First-principles data

Q: What does DFT-r2SCAN give for SrMgZnGa2 (space group I-4m2) (at 2 GPa) (remark: without LO-TO splitting)?
A: The highest phonon wavenumber at q = 0 (without LO–TO splitting) is 260 cm⁻¹.

Task: estimate the DFT-HSE06 result for C15 LaPt2 (remark: without LO-TO splitting).
Answer: highest phonon wavenumber at q = 0 (without LO–TO splitting) 201 cm⁻¹

Task: estimate the PET-MAD-S 1.6 (machine-learned potential) result for ScGa3Al4N8 (space group No. 156) (remark: without LO-TO splitting).
Answer: highest phonon wavenumber at q = 0 (without LO–TO splitting) 837 cm⁻¹

Task: estimate the r²SCAN+rVV10 result for Mg2GeZnO4 (space group No. 25) (remark: without LO-TO splitting).
Answer: highest phonon wavenumber at q = 0 (without LO–TO splitting) 630 cm⁻¹

Task: estimate the DFT-PBEsol result for hexagonal delafossite ScCuO2 (at 2.5 GPa) (remark: without LO-TO splitting).
Answer: highest phonon wavenumber at q = 0 (without LO–TO splitting) 755 cm⁻¹

Task: estimate the r²SCAN+D3(BJ) result for selenium dioxide (space group No. 15) (remark: doubtful: it relaxed to a cell whose proportions differ from the given one's by over 8%; without LO-TO splitting).
Answer: highest phonon wavenumber at q = 0 (without LO–TO splitting) 761 cm⁻¹

Task: estimate the PET-OMat-S (machine-learned potential) result for Pt5AlSi (space group No. 123) (remark: without LO-TO splitting).
Answer: highest phonon wavenumber at q = 0 (without LO–TO splitting) 361 cm⁻¹

Task: estimate the DFT-PBEsol result for Ca4N2ClI (space group No. 187) (-1% uniaxial strain along [11-20]) (remark: without LO-TO splitting).
Answer: highest phonon wavenumber at q = 0 (without LO–TO splitting) 489 cm⁻¹

Task: estimate the DFT-HSE06 result for TiCrNiAl (space group No. 216) (+2.4% uniaxial strain along [001]) (remark: without LO-TO splitting).
Answer: highest phonon wavenumber at q = 0 (without LO–TO splitting) 317 cm⁻¹

Task: estimate the PET-OMat-S (machine-learned potential) result for Sc2MnNiAu8 (space group No. 139) (remark: without LO-TO splitting).
Answer: highest phonon wavenumber at q = 0 (without LO–TO splitting) 240 cm⁻¹

Q: What does DFT-PBEsol give for K4IBrCl2F4 (space group No. 38) (-1.5% biaxial strain in the (001) plane) (remark: without LO-TO splitting)?
A: The highest phonon wavenumber at q = 0 (without LO–TO splitting) is 359 cm⁻¹.

Task: estimate the DFT-r2SCAN result for W2Ni4Al3Ge3 (space group No. 139) (remark: without LO-TO splitting).
Answer: highest phonon wavenumber at q = 0 (without LO–TO splitting) 323 cm⁻¹

Q: What does DFT-r2SCAN give for YMn2Ge2 (space group No. 139) (remark: without LO-TO splitting)?
A: The highest phonon wavenumber at q = 0 (without LO–TO splitting) is 250 cm⁻¹.

Q: What does rVV10 give for NiC2N2SeS (space group No. 8) (remark: without LO-TO splitting)?
A: The highest phonon wavenumber at q = 0 (without LO–TO splitting) is 2107 cm⁻¹.

Q: What does SevenNet-0 (machine-learned potential) give for Zr3Hf2AlC2 (space group No. 156) (remark: without LO-TO splitting)?
A: The highest phonon wavenumber at q = 0 (without LO–TO splitting) is 560 cm⁻¹.

Q: What does HSE06+D3(BJ) give for 4Hb-TaS2 (space group P63/mmc) (+1% biaxial strain in the (0001) plane, other dimensions held) (remark: without LO-TO splitting)?
A: The highest phonon wavenumber at q = 0 (without LO–TO splitting) is 413 cm⁻¹.
Experiment gives unstrained TaS2 (2H, P63/mmc) a highest zone-centre phonon of 400 cm⁻¹ (Raman spectroscopy).

Q: What does PET-OMat-S (machine-learned potential) give for KHBr2 (space group No. 166) (-3.6% uniaxial strain along [1-100], other dimensions held) (remark: without LO-TO splitting)?
A: The highest phonon wavenumber at q = 0 (without LO–TO splitting) is 918 cm⁻¹.

Q: What does DFT-r2SCAN give for WAl2 (space group Cmcm) (at 3 GPa) (remark: without LO-TO splitting)?
A: The highest phonon wavenumber at q = 0 (without LO–TO splitting) is 439 cm⁻¹.

Task: estimate the SevenNet-l3i5 (machine-learned potential) result for In2Mg (space group No. 140) (remark: without LO-TO splitting).
Answer: highest phonon wavenumber at q = 0 (without LO–TO splitting) 251 cm⁻¹

Task: estimate the DFT-PBEsol result for CsYHgF6 (space group No. 149) (-1% uniaxial strain along [0001]) (remark: without LO-TO splitting).
Answer: highest phonon wavenumber at q = 0 (without LO–TO splitting) 442 cm⁻¹

Task: estimate the DFT-PBEsol result for bismuth metasilicate (space group No. 36) (-3% uniaxial strain along [100]) (remark: without LO-TO splitting).
Answer: highest phonon wavenumber at q = 0 (without LO–TO splitting) 1004 cm⁻¹

Task: estimate the DFT (LDA) result for K2H2S (space group No. 15) (remark: without LO-TO splitting).
Answer: highest phonon wavenumber at q = 0 (without LO–TO splitting) 4013 cm⁻¹

Q: What does rVV10 give for vanadium ditelluride (space group No. 160) (on the lattice of TaTe2) (remark: without LO-TO splitting)?
A: The highest phonon wavenumber at q = 0 (without LO–TO splitting) is 258 cm⁻¹.

Task: estimate the DFT-PBEsol result for MgZnAl (space group No. 63) (remark: without LO-TO splitting).
Answer: highest phonon wavenumber at q = 0 (without LO–TO splitting) 345 cm⁻¹